* Sc2H2IBr3 in P3m1: PET-MAD-S 1.6+D3(BJ) (machine-learned potential) volume 20.2 Å³/atom
* intermetallic MoPtAu in Cmmm: PET-OMat-S (machine-learned potential) lowest optical phonon at the zone centre (negative if imaginary) -110.8 cm⁻¹
* 1T-stannic selenide in P3̄m1: DFT (r2SCAN) (remark: doubtful: it includes the strain energy of another functional's geometry) formation energy -0.42 eV/atom; vs observed: formation enthalpy -121.34 kJ/mol
* Al₄ZrGeS₁₀ in Amm2, (100) plane strained biaxially by -1%: hybrid DFT (HSE06) calculated smallest direct gap 1.560 eV
* CdMg₄S₃Te₂ in Imm2: optB88-vdW hole mass (harmonic mean over directions) 0.610 m_e
* Ca2CdPSb in Cmc21, +1% uniaxial strain along [100]: DFT (r2SCAN) lattice constant a 4.413 Å, lattice constant b 16.26 Å, lattice constant c 7.576 Å, density 4.219 g/cm³, mean distance to the nearest neighbour 2.796 Å, shortest distance from Ca to its first shell of neighbours 2.854 Å
* Au2AgSn4 in R-3m: WC density of states within about 0.2 eV of the Fermi level 0.413 states/eV per atom
* copper molybdenum bromide Cu₂MoBr₆ in R3̄, in the Cu₂MoCl₆ lattice: rev-vdW-DF2 net magnetic moment 0.22 μB/atom
* nickel copper gold telluride Ni₂CuAuTe₈ in C2/m: rev-vdW-DF2 density of states within about 0.4 eV of the Fermi level 0.582 states/eV per atom
* wurtzite indium monophosphide, under +1.5% shear between [0001] and [11̄00]: RS-DDH calculated smallest direct gap 1.202 eV; vs observed: InP (P63mc): band gap 1.42 eV (nanostructure, 300 K, photoluminescence)
* LiH₃NI in P2₁: HSE06+D3 calculated band gap 5.18 eV
* Ga₆AlAsSb₆ in Imm2: optB86b-vdW (remark: doubtful: the gap is so narrow that the bands may be crossed or inverted) calculated band gap 0.07 eV
* intermetallic Co₂Pd₆Ni in Fmmm: DFT-PBEsol density of states within about 0.2 eV of the Fermi level 1.043 states/eV per atom, spin polarisation near the Fermi level -65.66 %, largest spin moment on one atom 2.024 μB
* intermetallic HfMnIr in Imma: MVS net magnetic moment 0.00 μB/atom
* copper indium antimonide CuIn₆Sb₂ in P6̄2m, P6̄2m-ordered, unlike-pair fraction 42%: DFT-PBEsol calculated band gap 0.00 eV
* francium potassium indium chloride Fr₂KInCl₆ in Fm3̄m: AK13 calculated smallest direct gap 5.030 eV